Simulation summary

rhombohedral AlInO3 (R3m) was studied in WC, where its electron effective mass equals 0.26 m_e.
Within PBE, cubic BiTe (Fm-3m) (under biaxial strain of +1.5% in the (110) plane) (remark: without LO-TO splitting) is found to have a highest zone-center phonon of 90 cm-1. Measurements on BiTe (P-3m1) find a highest zone-centre phonon of 128 cm⁻¹ (film, Raman at room temperature).